Compound  Space group  Case  Theory  Result  experiment
GaP  -  -  SCAN  atomic volume 20.5 Å³/atom  volume 20.24 Å³/atom (diffraction)
HfZn$_{3}$  Fm$\bar{3}$m, no. 225  -  LDA  polycrystalline shear wave velocity 2.055 km/s; elastic Debye temperature θ$_{D}$ 283.3 K  -
IrAu  P$\bar{6}$m2, no. 187  -  r²SCAN  formation energy per atom 0.45 eV/atom  -
InTe  Fm$\bar{3}$m, no. 225  1.5 GPa  LDA  density of electronic states g(E) within roughly 0.2 eV on either side of the Fermi level 0.425 states/eV per atom; mean Fermi velocity ⟨v$_{F}$⟩ 10.86 10⁵ m/s  -